RuIrSi2 [P4/mmm]
functional: SCAN
density of states within about 0.2 eV of the Fermi level: 0.548 states/eV per atom
mean Fermi velocity: 4.069 10⁵ m/s

Cu2Al3 [P-3m1], -1% biaxial strain in the (0001) plane
functional: r2SCAN
density of states within about 0.2 eV of the Fermi level: 0.201 states/eV per atom
energy relative to the unstrained cell: 2.721 meV/atom
mean in-plane stress, positive in tension: -3.055 GPa

Ag [Fm-3m]
functional: LDA
density of states within about 0.2 eV of the Fermi level: 0.255 states/eV per atom
mean Fermi velocity: 14.39 10⁵ m/s
shear modulus (Hill average): 38.73 GPa
Young's modulus (Hill average): 106.3 GPa
elastic constant C11: 166.3 GPa
elastic constant C12: 125.1 GPa
expt.: shear modulus 27 GPa (isotropic), Young's modulus 80 GPa (bulk), C11 124 GPa (single crystal, 300 K), C12 94 GPa (fcc, single crystal)

bcc Sr
functional: PBE
density of states within about 0.2 eV of the Fermi level: 1.145 states/eV per atom
mean Fermi velocity: 2.880 10⁵ m/s

TiN, +1.2% uniaxial strain parallel to [001]
functional: r2SCAN
density of states within about 0.2 eV of the Fermi level: 0.412 states/eV per atom
mean Fermi velocity: 7.225 10⁵ m/s
Drude plasma energy (mean over directions): 7.821 eV
Drude plasma energy (in the basal plane): 7.858 eV
Drude plasma energy (along c): 7.745 eV
resistivity times mean free path, ρλ (mean over directions): 6.001 10⁻¹⁶ Ω m²
expt.: unstrained TiN (Fm-3m): plasma energy 7 eV

theta-TaN [P-6m2], +0.75% uniaxial strain parallel to [1-100]
functional: AM05+SOC
density of states within about 0.2 eV of the Fermi level: 0.027 states/eV per atom

LuPO3 [R-3c], on the lattice of LuBO3
functional: PBEsol
density of states within about 0.2 eV of the Fermi level: 0.655 states/eV per atom

RuCu2Al [F-43m], on the lattice of NiCu2Al
functional: WC
remark: doubtful
density of states within about 0.2 eV of the Fermi level: 0.319 states/eV per atom